DFT results

Crystal	Symmetry	System	Theory	V/N [A^3/atom]	expt.
rock-salt SrS	Fm-3m	+3% uniaxial strain along [001]	PBEsol	27.2	unstrained SrS (Fm-3m): volume = 27.14 Å³/atom (diffraction)